| compound | symmetry | theory | remark | E_form [eV atom⁻¹] | observed |
|---|---|---|---|---|---|
| InTe-II | - | r2SCAN+D4 | - | -0.39 | InTe (I4/mcm): formation enthalpy = -17.2 kcal/mol (298 K) |
| rock-salt RbF | Fm-3m | PET-OMat (a learned potential that was trained on PBE), at its own relaxed structure and not DFT's | - | -2.66 | formation enthalpy = -132.8 kcal/mol (298 K) |
| orthorhombic SiS2 | - | revPBE | it relaxed far from the starting structure | -0.70 | formation enthalpy = -250.6 kJ/mol (298 K) |
| double perovskite Cs2TlAgBr6 | - | revTPSS | - | -1.07 | - |
| AlVTe2O8 | P21/c | vdW-DF2 | - | -2.05 | - |
| TiOCl | Pmmn | PBEsol | - | -2.42 | formation enthalpy = -761.5 kJ/mol, or -2.631 eV/atom (FeOCl type, 298 K) |
| rock-salt SrSe | Fm-3m | B3LYP | - | -2.37 | formation enthalpy = -387 kJ/mol (cubic) |
| L12 TaRh3 | Pm-3m | r2SCAN, corrected for spin-orbit coupling | - | -0.65 | - |
| K3Nb2AsSe11 | Cc | r2SCAN | - | -0.86 | - |
| Pb4(BO3)2(SO4) | P21/c | HSE06, corrected for spin-orbit coupling | - | -1.61 | - |
| GdRh2Si2 | I4/mmm | r2SCANh | - | -1.26 | - |
| Bi2O2Se | I4/mmm | vdW-DF2 | - | -1.05 | formation enthalpy = -438 kJ/mol (give or take 0.035, at 298 K, from decomposition pressures) |
| β-MnS | F-43m | RPBE | - | -0.71 | formation enthalpy = -47.6 kcal/mol, or -1.03 eV/atom (β, sphalerite, 298 K) |
| NaCl-type TbN | - | AM05 | - | -1.69 | formation enthalpy = -332 kJ/mol, or -1.72 eV/atom (rock salt) |
| β-AgI | P63mc | rev-vdW-DF2 | - | -0.18 | formation enthalpy = -61.8 kJ/mol (iodargyrite, 298 K) |
| BiMn2O5 | Pbam | revTPSS | - | -1.65 | - |